Computed values

AlAs4Ga3 (P3m1), +1.5% [0001] uniaxial strain | HSEsol | theoretical minimum vertical band gap 1.291 eV [observed: Ga0.75Al0.25As (alloy, F-43m): band gap = 1.81 eV (film, 300 K, direct, reflectivity)]
cubic perovskite lanthanum aluminum oxide, biaxial ε_∥ = -1.2%, (111) plane | GW (G₀W₀@PBE) | theoretical minimum vertical band gap 4.929 eV [observed: unstrained LaAlO3 (perovskite, R-3c): band gap = 5.6 eV]
Cs2F4I2Pd (C2/m) | HSE06@PBE | theoretical minimum vertical band gap 1.350 eV
HgMg3STe3 (Pmm2), +1% [100] uniaxial strain | LAK | theoretical minimum vertical band gap 1.750 eV
rock-salt CaTe (Fm-3m) | HSE06@PBE | theoretical minimum vertical band gap 3.574 eV
CaNS3 (R-3), constrained to the CaNSe3 lattice | HSE06+D3(BJ)-ATM | theoretical minimum vertical band gap 0.681 eV
GeS2 (germanium(IV) sulfide), free-standing 2D crystal | PBEsol | theoretical minimum vertical band gap 1.636 eV
HfTiO4 (hafnium titanate) (I-4m2), biaxial ε_∥ = +1.2%, (001) plane | PBEsol | theoretical minimum vertical band gap 2.456 eV
NaNbO3 (sodium niobium oxide) (R3m) | r2SCAN | theoretical minimum vertical band gap 3.859 eV [observed: NaNbO3 (Pbcm): smallest direct gap = 4.45 eV (295 K, spectroscopic ellipsometry)]
wurtzite GaN (P63mc), +2.4% biaxial strain in the (11-20) plane | GW (G₀W₀@PBE) | theoretical minimum vertical band gap 2.373 eV [observed: unstrained GaN (wurtzite, P63mc): band gap = 3.51 eV (2 K)]
Bi2O3 (bismuth trioxide) (Fd-3m) | HSE06@PBE | theoretical minimum vertical band gap 4.068 eV [observed: Bi2O3 (β, tetragonal, P-421c): band gap = 2.58 eV]
AlAsBiGa (I212121), biaxial ε_∥ = +2%, (001) plane | PBE0 (remark: doubtful: the run may have ended in a false, metastable or unconverged electronic or spin state) | theoretical minimum vertical band gap 0.259 eV
MgO2Zn (P4/mmm), biaxial ε_∥ = -1.5%, (001) plane | GW (G₀W₀@PBE) | theoretical minimum vertical band gap 4.557 eV [observed: MgO2Zn (alloy, P63mc): band gap = 4.5 eV (film)]
wurtzite magnesia (P63mc) | GW (G₀W₀@LDA) | theoretical minimum vertical band gap 5.840 eV [observed: MgO (Fm-3m): band gap = 7.8 eV]
Ge2SeTe (Pmn21) | GW (G₀W₀@PBEsol) | theoretical minimum vertical band gap 0.879 eV
WMoS2Se2, sheet | r²SCAN+D3(BJ)-ATM+SOC | theoretical minimum vertical band gap 1.549 eV
AlB3N4 (Pmm2), pressurized to 6 GPa | rev-vdW-DF2 | theoretical minimum vertical band gap 2.812 eV
SiS2 (silicon(IV) sulfide) (P6222) | HSEsol | theoretical minimum vertical band gap 3.135 eV
normal spinel magnesium gallium oxide | HSE06@PBE | theoretical minimum vertical band gap 5.004 eV
C2SiZr (P3m1), constrained to the TiSiC2 lattice | GLLB-SC | theoretical minimum vertical band gap 1.857 eV
zinc-blende GeSi (F-43m) | PBE | theoretical minimum vertical band gap 1.655 eV
NaLuS2 (sodium lutetium sulfide) (R-3m) | r2SCAN | theoretical minimum vertical band gap 3.637 eV
LuO8ScTa2 (P2) | r²SCANh | theoretical minimum vertical band gap 5.584 eV
KAlO2 (potassium metaaluminate) (Fd-3m) | WC | theoretical minimum vertical band gap 2.981 eV
Ge3N8Si3 (R3), -0.75% [0001] uniaxial strain | HSE06@PBE | theoretical minimum vertical band gap 4.718 eV
NaCl-type caesium iodide, biaxial ε_∥ = +1.5%, (001) plane | LAK | theoretical minimum vertical band gap 4.122 eV [observed: CsI (B2 (CsCl type), Pm-3m): band gap = 6.4 eV (at zero pressure)]
Al3AsInP3 (Cm) | HSE06@PBE | theoretical minimum vertical band gap 2.464 eV
tetragonal PbTiO3 (P4mm), -1.5% biaxial strain in the (100) plane | PBE0 | theoretical minimum vertical band gap 4.129 eV
ilmenite-type ZnGeO3 (R-3), +1% biaxial strain in the (10-10) plane, other dimensions held | PBE | theoretical minimum vertical band gap 2.105 eV
HgAs2O6 (P-31m), +1.5% biaxial strain in the (0001) plane | HSE06@PBE | theoretical minimum vertical band gap 3.045 eV
AlInN2 (P3m1), +1.5% [0001] uniaxial strain | PBE | theoretical minimum vertical band gap 0.769 eV [observed: Al0.5In0.5N (alloy, wurtzite, P63mc): optical gap = 2.56 eV (film, sputtered on sapphire, degenerate n-type 10^20-10^21 cm-3, Burstein-Moss shifted)]
GaAl4As5 (Imm2) | PBE0@PBE | theoretical minimum vertical band gap 2.744 eV